Simulation summary

With HSE06, we obtain for Ba3SrCaO5 (space group Cm) a V/N of 18.9 Å^3/atom.
Calculations on LaPtSn3 (space group I4mm) with N12 yield a V/N of 25.0 Å^3/atom.
With PET-OMat-S (machine-learned potential), we obtain for ordered Al0.5In0.5N (space group P-4m2) (under uniaxial strain of +2% in the [100] direction) a V/N of 13.2 Å^3/atom.
With PBEsol, we obtain for Li2Na2ZrS3Se (space group P1) (remark: doubtful: it relaxed to a cell whose proportions differ from the given one's by over 8%) a V/N of 25.4 Å^3/atom.
With r2SCAN, we obtain for TaNb3V4Al4 (space group Pmm2) (-0.5% biaxial strain in the (001) plane) a V/N of 15.4 Å^3/atom.
Calculations on bismuth niobate (space group Cmc2_1) (under uniaxial strain of +1.5% in the [010] direction) with SevenNet-0 (machine-learned potential) yield a V/N of 14.7 Å^3/atom. In experiments on unstrained BiNbO4 (P-1), the volume is 13.55 Å³/atom (diffraction).
Calculations on YTiB4 (space group P6/mmm) with r2SCAN yield a V/N of 10.2 Å^3/atom.
Calculations on YScF6 (space group Fm-3m) with SevenNet-0 (machine-learned potential) yield a V/N of 19.0 Å^3/atom.
Calculations on GdLiO2 (space group R-3m) with SevenNet-0 (machine-learned potential) yield a V/N of 16.0 Å^3/atom.
With WC, we obtain for MgZr2Rh (space group P4mm) a V/N of 19.2 Å^3/atom.
Calculations on Ti6AgAl (space group P-6m2) with PET-OMat-S (machine-learned potential) yield a V/N of 17.0 Å^3/atom.
Calculations on fluorite-type SrCl2 (space group Fm-3m) (-1.6% uniaxial strain along [110]) with rev-vdW-DF2 yield a V/N of 28.5 Å^3/atom. In the lab, unstrained SrCl2 (Fm-3m) shows a volume of 28.30 Å³/atom (diffraction).
Calculations on MgInAlTe4 (space group I-4) (under uniaxial strain of -2% in the [100] direction) with PET-OMat-S (machine-learned potential) yield a V/N of 34.7 Å^3/atom.
With rSCAN, we obtain for YAlGe (space group P-62m) a V/N of 20.3 Å^3/atom. When YAlGe (Cmcm) is measured, the volume is 20.31 Å³/atom (diffraction).
Calculations on lithium oxide (space group P4_2/mnm) (P42/mnm starting geometry) with rigid-ion Morse (force field) yield a V/N of 10.0 Å^3/atom. Experimentally, Li2O (Fm-3m) has a volume of 8.19 Å³/atom (diffraction).
Calculations on CaLaPd2As2 (space group P-3m1) (+2.4% uniaxial strain along [11-20]) with r2SCAN+D3(BJ) yield a V/N of 21.6 Å^3/atom.
Calculations on W3SnS6Se2 (space group P3m1) with rVV10 yield a V/N of 20.3 Å^3/atom.
Calculations on InAl3P3As (space group P3m1) with r2SCAN yield a V/N of 22.4 Å^3/atom.
Calculations on TiMoSi4 (space group P4/mmm) with WC yield a V/N of 13.7 Å^3/atom.
With PBEsol, we obtain for Zr3N2 (space group R-3m) a V/N of 14.2 Å^3/atom.
With r2SCAN+D3(BJ), we obtain for NaLi2AcP2 (space group P-3m1) (-4.5% biaxial strain in the (0001) plane) a V/N of 18.6 Å^3/atom.
Calculations on TaNbMo8 (space group P-1) with r2SCAN+SOC yield a V/N of 16.0 Å^3/atom.
With HSE12, we obtain for Mo2NbSi2 (space group P4/mbm) a V/N of 14.5 Å^3/atom.
With vdW-DF3-opt1, we obtain for KSr2NSe (space group P4/mmm) a V/N of 26.1 Å^3/atom.